Simulation summary

1. InGaSb2 in P3m1, no. 156: PET-MAD-S 1.6+D3(BJ) (machine-learned potential) ΔE_f -0.18 eV/atom
2. L21 MnNi2Si: LDA net spin moment 0.90 μ_B/atom
3. α-quartz SiO2 in P3_221, no. 154: optB88-vdW (remark: doubtful) hole conductivity effective mass (directional harmonic mean) 3.382 m₀
4. ZnGa2S4 in I-42m, no. 121: rev-vdW-DF2 total energy with respect to the I-4 structure 6.27 meV atom⁻¹
5. Pb4SSe3 in P4/mmm, -3% uniaxial strain along [001]: PBE uniaxial stress (tension positive) -4.310 GPa
6. ZrTiN2 in R-3m: PBEsol (remark: doubtful: it includes the strain energy of another functional's geometry) total energy with respect to the P3m1 structure -1.69 meV atom⁻¹
7. SnSi3O8 in C2/m, no. 12, +0.5% biaxial strain in the (100) plane: WC atomic volume 9.0 Å³ per atom
8. Na2Ti2VO7 in P2_1/m, no. 11: PBE+U ΔE_f -2.91 eV/atom
9. AuTe2I in Pmma, no. 51, -1.5% biaxial strain in the (010) plane: r2SCAN calculated VBM–CBM gap 0.00 eV
10. InGa6N2Sb5 in R3m, no. 160: r2SCAN near-Fermi-level density of states (DOS, window half-width ≈ 0.4 eV) 0.128 states/eV per atom
11. Cu3Fe in Fm-3m: BLYP near-Fermi-level density of states (DOS, window half-width ≈ 0.2 eV) 0.562 states/eV per atom, average electron speed at the Fermi level 4.418 10⁵ m/s, spin polarisation near the Fermi level -47.11 %, largest local spin magnetic moment μ_spin 2.791 μ_B
12. Ba3HfZr2O9 in Cmmm, -1.5% biaxial strain in the (001) plane: PBE (remark: doubtful) hole conductivity effective mass (directional harmonic mean) 1.150 m₀
13. SnHgSeTe in P4/mmm, no. 123: PBE near-Fermi-level density of states (DOS, window half-width ≈ 0.2 eV) 0.245 states/eV per atom, average electron speed at the Fermi level 7.963 10⁵ m/s
14. Hg2O in Pn-3m: PBE (remark: doubtful) near-Fermi-level density of states (DOS, window half-width ≈ 0.2 eV) 0.325 states/eV per atom
15. AuCu3-type LaPd3: CHGNet 0.3.0 (machine-learned potential) longitudinal sound speed in the polycrystalline material 3.543 km s⁻¹, v_t (polycrystal) 1.289 km s⁻¹, Debye temperature from elastic constants 163.5 K
16. CdRuPSb in R3m, no. 160: PBE density 6.466 g cm⁻³, mean distance to the closest neighbouring atom 2.397 Å, a 3.852 Å, lattice constant c 21.95 Å, mean radius of the first coordination shell around the antimony site 2.567 Å
17. HfSnS2Se2 in Pm: PBE+D3(BJ) atomic volume 23.9 Å³ per atom
18. SnSe2 in Pa-3, no. 205: r²SCAN+rVV10 E − E_1T 239.8 meV atom⁻¹
19. TaMoO4, 2D sheet, -0.75% biaxial strain in its plane: LDA+U near-Fermi-level density of states (DOS, window half-width ≈ 0.2 eV) 0.305 states/eV per atom
20. VAsH in P3m1, no. 156, on the lattice of VAsF: PBE+D3(BJ) mean distance to the closest neighbouring atom 2.098 Å, mean H-site bond distance (CN = 3) 1.853 Å
21. PbF2 in P2_12_12_1, no. 19, +6.75% shear strain between [100] and [010]: PBEsol calculated VBM–CBM gap 3.98 eV [experiment: unstrained PbF2 (Fm-3m): band gap 5.84 eV (298 K, reflectance)]
22. ScAlN2 in I41/amd, +1.6% biaxial strain in the (001) plane: SevenNet-0 (machine-learned potential) atomic volume 10.4 Å³ per atom
23. cuprite (Cu2O), +4.5% uniaxial strain along [110]: PBEsol (remark: without LO-TO splitting) highest optical phonon frequency at Γ 671 cm-1 [experiment: unstrained Cu2O (cuprite, Pn-3m): highest zone-centre phonon 605 cm⁻¹ (single crystal, infrared reflectance with Kramers-Kronig transformation)]
24. Sb3AsS3 in R3m, no. 160: rSCAN (remark: doubtful: it includes the strain energy of another functional's geometry) ΔE_f -0.13 eV/atom